DFT results

Calculations on CaNiGe2O6 (space group C2/c) with r²SCAN yield a maximum local moment m_max of 1.67 Bohr magnetons, a saturation magnetisation μ_0M_s of 0.00 T and an E(lowest non-FM order) − E(FM) of -5 meV per magnetic atom. As measured, it has an ordered moment of 2.09 μB (for Ni, 1.4 K, neutron powder diffraction).
Calculations on Ca₈La₁₂Fe₈AgC₁₂Sb₇ (space group Fm-3m) with r²SCAN yield a maximum local moment m_max of 1.07 Bohr magnetons, a saturation magnetisation μ_0M_s of 0.00 T, an absolute value of the spin polarization at EF of 0.00 % and an E(lowest non-FM order) − E(FM) of -8 meV per magnetic atom.